Formula	Symmetry	System	Functional	Remark	Result	measured
Cs2LiRhF6	P-3m1	-2% uniaxial strain along [11-20]	PBEsol+DMFT	-	highest long-lived on-site d-electron moment in the paramagnetic (PM) phase 0.040 μ_B; maximum instantaneous local moment of a d shell 0.807 μ_B	-
BaBiO3	Pm-3m	at 8 GPa	HSE06	-	density of electronic states g(E) within roughly 0.2 eV on either side of the Fermi level 0.116 states/eV per atom	-
triclinic scandium gallium vanadium oxide ScGaV2O8	#2	-	r2SCAN	-	E_f -2.7 eV per atom	-
cubic Zn2SiSe4	#227	-	PBEsol	-	GH 22.89 GPa; E_Hill 62.31 GPa; C11 90.53 GPa; C12 67.01 GPa; C44 35.66 GPa; Hill-averaged Poisson ratio 0.361	-
X2-yttrium oxyorthosilicate	#15	+1.5% biaxial strain parallel to (010)	r2SCAN	-	distance from Si to its farthest first-shell neighbor 1.648 angstrom; εzz (z normal to the (010) plane) -0.699 %	-
AuAgPd2In2	P3m1	-	PET-OMat-S (machine-learned potential)	-	E_f -0.3 eV per atom	-
rhombohedral intermetallic Sc2Au2Cd3	#166	-1.2% biaxial strain parallel to (0001)	r2SCAN	-	volume 20 Å³/atom	-
MnN2O2	P-3m1	-	GW (G₀W₀@r²SCAN)	-	theoretical VBM–CBM gap 3.4 eV	-
CsCl-type IrAl	-	-	HSE06	-	volume 13 Å³/atom	-
rhombohedral intermetallic Ag6Co	#148	-	PBEsol	without LO-TO splitting	highest Γ-point phonon frequency 182 cm⁻¹	-
monoclinic C12H12S4	#14	-	r²SCAN+D3(BJ)	-	lattice parameter a 6.279 angstrom; b lattice parameter 14.01 angstrom; c lattice constant 12.79 angstrom; volumetric mass density 1.684 g cm⁻³; avg. NN distance rNN 1.238 angstrom; angle between the a and c axes of the conventional cell 94.30 °	-
rhombohedral intermetallic BaLa2Pt	#166	-	r2SCAN	-	density of electronic states g(E) within roughly 0.2 eV on either side of the Fermi level 1.433 states/eV per atom; avg. Fermi velocity vF 1.986 10⁵ m/s	-
orthorhombic In7P3As3Sb	#44	shear strain of +3.38% between the [100] and [001] directions	PBEsol	-	E(ε) − E(0) 3.483 meV/atom; σ_shear 1.187 GPa	-
orthorhombic ZrRuSi4C6	#25	-	PBEsol	-	density of electronic states g(E) within roughly 0.4 eV on either side of the Fermi level 0.248 states/eV per atom	-
cubic intermetallic Mn4Ir3PtSn4	#215	UUDD spin arrangement	PBEsol	-	magnetic moment 0.0 μ_B/atom	-
ZnCN2	R-3m	-	PBEsol	-	E_f 0.0 eV per atom	-
orthorhombic CClN	#59	in the unit cell of CBrN	HLE17	doubtful	hole effective mass mh* harmonically averaged over directions 5.334 m_e	-
monoclinic VHf2SSe5	#8	-	rev-vdW-DF2	-	mean distance d_avg of the 6 nearest atoms from the Hf site 2.634 angstrom	-
hexagonal copper gallium iron oxide Cu2GaFeO4	#187	shear strain of +0.75% between the [1-100] and [0001] directions	PBEsol	doubtful	E(ε) − E(0) 0.061 meV/atom; σ_shear 0.253 GPa	-
triclinic C16H4F10N4	#2	external pressure of 4 GPa	rev-vdW-DF2	-	electron band mass 2.22 m_e	-
tetragonal intermetallic Y2Cu2In	#127	+1.6% axial strain in the [110] direction	PET-MAD-S 1.6 (machine-learned potential)	-	volume 21 Å³/atom	-
rhombohedral intermetallic Sr2PtAl	#160	+1.2% biaxial strain parallel to (0001)	PBEsol	-	density of electronic states g(E) within roughly 0.2 eV on either side of the Fermi level 0.831 states/eV per atom; avg. Fermi velocity vF 4.104 10⁵ m/s; E(ε) − E(0) 2.117 meV/atom; avg. in-plane stress (+ = tension) 0.817 GPa	-
tetragonal gadolinium manganese silicide GdMnSi	#129	+1% biaxial strain parallel to (100)	PET-OMat-S (machine-learned potential)	-	volume 19 Å³/atom	-
trigonal GaBN2	#156	-2% biaxial strain parallel to (0001)	LDA	doubtful	electron band mass 0.52 m_e	-
tetragonal indium gallium selenide InGaSe2	#123	-	PET-OMat-S (machine-learned potential)	-	volume 24 Å³/atom	-
CsCl-type lead monoselenide	-	external pressure of 2 GPa	r2SCAN	-	volume 26 Å³/atom	PbSe (Fm-3m) at ambient pressure: volume = 28.45 Å³/atom (120 K, diffraction)
hexagonal LiNbO2 (lithium niobite)	#194	-	HSE06	-	theoretical VBM–CBM gap 2.5 eV	-
rhombohedral intermetallic Ti4Co3	#148	-	r2SCAN	doubtful	volume 14 Å³/atom	-
orthorhombic Fr3RbBrCl3	#38	-	r2SCAN	doubtful	hole effective mass mh* harmonically averaged over directions 1.736 m_e	-
tetragonal intermetallic MnCo2In3	#123	-	HSE06	-	magnetic moment 1.3 μ_B/atom	-
tetragonal barium scandium tantalum oxide Ba2ScTaO6	#123	-	HSE03	-	theoretical VBM–CBM gap 2.1 eV	Ba2ScTaO6 (Fm-3m): band gap = 4.66 eV (powder, diffuse reflectance)
hexagonal cadmium platinum gallium germanide Cd3PtGa3Ge2	#189	in the unit cell of Mg3PtGa3Ge2	r2SCAN	-	avg. NN distance rNN 2.636 angstrom; mean distance d_avg of the 11 nearest atoms from the Cd site 2.983 angstrom	-